- K8O6V (space group Cmc21, No. 36): PBE+U average volume per atom 21 Å³/atom
- Heusler InMgNi2, +0.75% biaxial strain parallel to (001): MACE-MPA-0 (machine-learned potential) average volume per atom 15 Å³/atom
- Te (space group Pm-3m, No. 221): PBE+D3(BJ) average volume per atom 31 Å³/atom; vs measured: Te (P3121): volume = 33.94 Å³/atom (diffraction)
- AlGeSm (space group I41md, No. 109): LDA average volume per atom 21 Å³/atom
- RuSi2 (space group Fm-3m, No. 225): RPBE average volume per atom 16 Å³/atom
- hexagonal PbPt: PBE average volume per atom 23 Å³/atom; vs measured: volume = 21.49 Å³/atom (diffraction)
- GaInO6Y2 (space group P-3m1, No. 164): vdW-DF-C09 average volume per atom 14 Å³/atom
- Co5Mg3O8 (space group P3m1, No. 156): PBEsol (remark: not the ground state) average volume per atom 11 Å³/atom